[HSE06] CrRbI3 in P-1, no. 2 (remark: doubtful: the result may have an error that comes from the set-up or the analysis): calculated widest gap near the Fermi level = 1.089 eV
[r²SCAN] BiVO4 in Pnna, neutral O interstitial, 48-atom cell: calculated widest gap near the Fermi level = 1.798 eV, calculated gap between filled and empty levels = 1.798 eV
[HSE06] Ga8P7As in Fmm2, In substituting for Ga (site 4 of 4), 1 in 24: calculated widest gap near the Fermi level = 2.191 eV, calculated gap between filled and empty levels = 2.191 eV
[PBEsol] GaSc5N6 in C2/m, no. 12: calculated widest gap near the Fermi level = 0.339 eV, calculated gap between filled and empty levels = 0.339 eV
[HSE06] MnSr2Si2O7 in P-421m, no. 113, neutral manganese vacancy (V_Mn), 48 atoms per supercell: calculated widest gap near the Fermi level = 2.325 eV, calculated gap between filled and empty levels = 2.325 eV, net spin moment of the cell = 13 μB, largest spin moment on one atom = 4.241 μB
[HSE06] InKO2 in R-3m, no. 166, zinc-on-indium substitution (Zn_In), 1 in every 7 substituted: calculated widest gap near the Fermi level = 3.186 eV, calculated gap between filled and empty levels = 0.000 eV, net spin moment of the cell = 1 μB, largest spin moment on one atom = 0.156 μB
[r²SCAN] KH8N3 in C2221, neutral K vacancy, 48-atom cell: calculated widest gap near the Fermi level = 2.959 eV, calculated gap between filled and empty levels = 0.000 eV
[B3LYP] In5P4As in I-4, no. 82: calculated widest gap near the Fermi level = 1.558 eV, calculated gap between filled and empty levels = 1.558 eV
[DD-RSH-CAM] GeSi4O10 in F222, no. 22, neutral silicon vacancy (V_Si), 30 atoms per supercell: calculated widest gap near the Fermi level = 10.31 eV, calculated gap between filled and empty levels = 10.31 eV
[r²SCANh] Na2Li2RuO4 in C2/m, Zn substituting for Li, 1 in 6 (remark: not the ground state; doubtful): calculated widest gap near the Fermi level = 0.636 eV
[HSE06] Cd7S4Se3 in R3m, no. 160, neutral sulfur vacancy (V_S) (site 3 of 4), 42 atoms per supercell: calculated widest gap near the Fermi level = 1.762 eV, calculated gap between filled and empty levels = 1.762 eV
[PBEsol] Cd5S4Te in I-4m2, no. 119, iodine-on-tellurium substitution (I_Te), 1 in every 5 substituted: calculated widest gap near the Fermi level = 0.620 eV, calculated gap between filled and empty levels = 0.000 eV [measured: CdS0.8Te0.2 (alloy): optical gap 2.0 eV (film, direct allowed transition, Tauc plot)]
[HSE06] Zn3CdO4 in P21, no. 4, neutral cadmium vacancy (V_Cd), 32 atoms per supercell: calculated widest gap near the Fermi level = 1.387 eV, calculated gap between filled and empty levels = 0.415 eV, net spin moment of the cell = 2 μB, largest spin moment on one atom = 0.611 μB [measured: Zn3CdO4 (alloy, P63mc): band gap 2.46 eV (film, near-band-edge luminescence)]
[DD-r²SCANH] Al8AsSb7 in P3m1, no. 156: calculated widest gap near the Fermi level = 1.107 eV, calculated gap between filled and empty levels = 1.107 eV
[N12-SX] Bi2Se2Te, nanosheet: calculated widest gap near the Fermi level = 1.559 eV, calculated gap between filled and empty levels = 1.559 eV
[r²SCAN] silver aluminium sulfide in P3m1, no. 156, calcium-on-silver substitution (Ca_Ag), dopant: Ca, 25%: calculated widest gap near the Fermi level = 2.119 eV, calculated gap between filled and empty levels = 0.000 eV [measured: undoped AgAlS2 (I-42d): band gap 3.13 eV (single crystal, room-temperature gap)]
[optB88-vdW] BiKSeTe in R3m, no. 160: calculated widest gap near the Fermi level = 1.173 eV, calculated gap between filled and empty levels = 1.173 eV
[DD-RSH-CAM] M-YTaO4 in C2/c: calculated widest gap near the Fermi level = 6.746 eV, calculated gap between filled and empty levels = 6.746 eV [measured: band gap 5.0 eV (transmittance)]
[HSE06] TiZnSiO5 in Cc, no. 9, aluminum-on-zinc substitution (Al_Zn), 1 in every 4 substituted: calculated widest gap near the Fermi level = 3.010 eV, calculated gap between filled and empty levels = 1.893 eV, net spin moment of the cell = 1 μB, largest spin moment on one atom = 0.732 μB
[B3LYP] GaRuF6 in R-3, no. 148, neutral fluorine self-interstitial (F_i), 32 atoms per supercell: calculated widest gap near the Fermi level = 2.257 eV, calculated gap between filled and empty levels = 2.257 eV, net spin moment of the cell = 3 μB, largest spin moment on one atom = 0.738 μB
[HSE06] Ga2HgPo4 in I-42m, no. 121, aluminum-on-gallium substitution (Al_Ga), 1 in every 10 substituted (remark: doubtful: the k-mesh, or the interpolation on it, may be too coarse): calculated widest gap near the Fermi level = 0.220 eV, calculated gap between filled and empty levels = 0.220 eV
[HISS] MgBa2B2O6 in R-3m, no. 166, selenium-on-oxygen substitution (Se_O), 1 in every 24 substituted (remark: doubtful: the cell isn't fully relaxed): calculated widest gap near the Fermi level = 5.861 eV, calculated gap between filled and empty levels = 5.861 eV
[HSE06] Ga6PAs5 in P31m, no. 157, tin-on-arsenic substitution (Sn_As) (site 2 of 2), 1 in every 15 substituted: calculated widest gap near the Fermi level = 1.160 eV, calculated gap between filled and empty levels = 0.000 eV
[r²SCAN+rVV10] thortveitite-type In2Ge2O7 in C2/m, Ag substituting for Ge, 1 in 6 (remark: doubtful): calculated widest gap near the Fermi level = 0.695 eV [measured: undoped In2Ge2O7 (C2/m): band gap 4.43 eV]
[MS0] Al2Cs2P2O9 in P-1, no. 2, neutral aluminum vacancy (V_Al), 45 atoms per supercell: calculated widest gap near the Fermi level = 3.932 eV, calculated gap between filled and empty levels = 0.038 eV
[LAK] Sn2BaTe3 in Pmc21, no. 26, neutral barium vacancy (V_Ba), 24 atoms per supercell: calculated widest gap near the Fermi level = 0.675 eV, calculated gap between filled and empty levels = 0.000 eV
[HSE06] Zn3HgCd3Te7 in Cm, no. 8, manganese-on-zinc substitution (Mn_Zn) (site 2 of 3), 1 in every 9 substituted: calculated widest gap near the Fermi level = 1.413 eV, calculated gap between filled and empty levels = 1.413 eV, net spin moment of the cell = 5 μB, largest spin moment on one atom = 4.596 μB
[PBEsol0] Zn3Hg6TeS5Se3 in P1, no. 1, two solute atoms near each other: calculated widest gap near the Fermi level = 1.129 eV, calculated gap between filled and empty levels = 1.129 eV
[DSH] Na2CdSiSe4 in I-42m, neutral Se interstitial, 32-atom cell: calculated widest gap near the Fermi level = 3.094 eV, calculated gap between filled and empty levels = 3.094 eV
[r²SCAN+rVV10] HgZn2Se3 in P3m1: calculated widest gap near the Fermi level = 0.283 eV, calculated gap between filled and empty levels = 0.283 eV
[HSE06] InWO4F in C2/m, neutral O vacancy (site 1 of 3), 42-atom cell: calculated widest gap near the Fermi level = 4.277 eV, calculated gap between filled and empty levels = 4.277 eV
[HSE06] molybdenum triiodide in Pmmn, no. 59: calculated widest gap near the Fermi level = 2.533 eV, calculated gap between filled and empty levels = 2.533 eV, largest spin moment on one atom = 2.313 μB